DFT results

We ran HISS on the (010) surface plane of SrLa5Au6 (Cmmm, no. 65) (thickness t = 7.9 Å) (remark: doubtful: it includes the strain energy of another functional's geometry) and found that its surface energy σ is 0.8 J/m2. We ran DFT (PBEsol) on Ag4Au2Cu (Immm, no. 71) (remark: doubtful: the cell and its end members may not have kept one structure) and found that its ΔE_mix vs. Immm Ag6Cu and Immm Au6Cu is -26.12 meV/atom. When the (100) surface plane of MoPd2 (Cmcm, no. 63) (thickness t = 16.4 Å) is calculated with r2SCAN meta-GGA, the average DOS within approximately ±0.2 eV of the Fermi level is 0.806 states/eV per atom. We ran HSE06 hybrid DFT on the (100) surface plane of Fr2RbNbTe4 (I-42m, no. 121) (thickness t = 13.8 Å) and found that its minimum distance between any two atoms is 2.595 Å. We ran DFT-LDA on Al substituting for Si (site 4 of 4) in HfSi2C3 (P3m1) (25% Al) (remark: doubtful) and found that its cell spin magnetic moment is 0.094 Bohr magnetons and its maximum site-projected spin moment is 0.034 Bohr magnetons. When Sc_Ti (14-fold site) in Ti5Ni3 (P4/mmm, no. 123) (1-in-20 replacement) is calculated with r2SCAN meta-GGA, the substitution energy is 0.3 eV. We ran MS-PBEl on LaPdZn (Pnma, no. 62) and found that its average DOS within approximately ±0.4 eV of the Fermi level is 0.646 states/eV per atom. We ran optPBE-vdW on Sn_Sb (site 3 of 4) in HgGa4Sb4Te (R3m, no. 160) (1-in-16 replacement) (remark: doubtful: it includes the strain energy of another functional's geometry) and found that its substitution energy is 0.6 eV. We ran r2SCAN meta-GGA on a neutral P vacancy (site 1 of 4) in Al3NP2 (P3m1) (48-atom cell) (remark: doubtful: a reported test of magnetic order or of stability may not show what is said of it) and found that its maximum displacement of a host atom from its unrelaxed position is 1.471 Å. We ran r2SCAN meta-GGA on Mo substituting for Cr in CrRh2Sb (I4/mmm) (1 in 8) and found that its lattice parameter a is 4.088 Å, its length of lattice vector c is 7.336 Å, its average distance from the impurity site to the 12 nearest atoms is 2.802 Å and its ΔV_atom/V_atom is 0.521 %. When NbSeI (F-43m) is calculated with r2SCAN meta-GGA, the lattice parameter a is 10.89 Å, the theoretical density is 6.140 g cm⁻³, the mean nearest-neighbour (NN) spacing is 2.704 Å and the minimum distance between any two atoms is 2.540 Å. As measured, it has a = 10.779 Å (single crystal, 300 K, synchrotron single-crystal XRD). When Ni3CuAl6 (P3m1, no. 156) is calculated with vdW-DF-cx, the average DOS within approximately ±0.4 eV of the Fermi level is 0.228 states/eV per atom.